Computed values

Within AM05, monoclinic Mo2Mn2VCo (space group No. 12) is found to have a V/N of 12 Å³ per atom.
orthorhombic Mo3Ir2Ni (space group No. 38) was studied in r2SCAN meta-GGA, where its V/N equals 14 Å³ per atom.
triclinic ReTe2 (rhenium ditelluride) (space group No. 2) was studied in HSE06+D3, where its V/N equals 25 Å³ per atom.
Within HSE06 hybrid DFT, orthorhombic InGa3AsPSb2 (space group No. 24) is found to have a V/N of 26 Å³ per atom.
orthorhombic Mg3PdCu (space group No. 63) was studied in PET-OMat-S (machine-learned potential), where its V/N equals 17 Å³ per atom.
tetragonal Ti4NO (space group No. 109) was studied in DFT (PBEsol), where its V/N equals 12 Å³ per atom.
tetragonal MnFe3Ni (space group No. 107) was studied in MEAM (force field), where its V/N equals 12 Å³ per atom.
tetragonal MnFe3PtNi3 (space group No. 99) was studied in SevenNet-0 (machine-learned potential), where its V/N equals 12 Å³ per atom.
orthorhombic SrCaSnO4 (space group No. 63) was studied in HSE06 hybrid DFT, where its V/N equals 14 Å³ per atom.
Within MACE-MPA-0 (machine-learned potential), Cr2Fe5 (space group I4/mmm) is found to have a V/N of 12 Å³ per atom.
In experiments on CaIrO3 (Cmcm), the volume is 11.34 Å³/atom (298 K, diffraction). Within DFT (PBEsol), orthorhombic CaIrO3 (calcium iridate) (space group No. 63) (remark: doubtful) is found to have a V/N of 11 Å³ per atom.
Within r2SCAN+D3(BJ), monoclinic WMoSe2Te2 (space group No. 12) is found to have a V/N of 23 Å³ per atom.
Within r2SCAN meta-GGA, Ba2SiSeS4 (space group Cm) is found to have a V/N of 28 Å³ per atom.
Within DFT (PBEsol), orthorhombic CoNi11Zn4C2 (space group No. 69) is found to have a V/N of 11 Å³ per atom.
cubic TaAg (space group No. 221) was studied in DFT-LDA, where its V/N equals 17 Å³ per atom.
Measurements on MgCu2SiSe4 (Pmn21) find a volume of 21.98 Å³/atom (293 K, diffraction). Within DFT (PBEsol), tetragonal MgCu2SiSe4 (space group No. 121) is found to have a V/N of 22 Å³ per atom.
Within BEEF-vdW, rhombohedral Zr2V3Ir (space group No. 166) is found to have a V/N of 17 Å³ per atom.
Ta4Ru (space group I4/m) was studied in PET-OMAD-S (machine-learned potential), where its V/N equals 17 Å³ per atom.
cubic Y6Ga2O (space group No. 225) was studied in r2SCAN meta-GGA, where its V/N equals 24 Å³ per atom.
orthorhombic InAl4AsP4 (space group No. 44) was studied in HSE06 hybrid DFT, where its V/N equals 22 Å³ per atom.
monoclinic V2CdCl6 (space group No. 12) was studied in rVV10 (remark: not the ground state), where its V/N equals 23 Å³ per atom.
Experiment gives GdCrO4 (I41/amd) a volume of 13.66 Å³/atom (diffraction). gadolinium chromate(V) zircon was studied in DFT (PBEsol), where its V/N equals 13 Å³ per atom.
Within DFT (PBEsol), tetragonal Y5InSe4 (space group No. 87) is found to have a V/N of 24 Å³ per atom.
Within DFT (PBEsol), monoclinic AuAg2Sn4 (space group No. 12) is found to have a V/N of 23 Å³ per atom.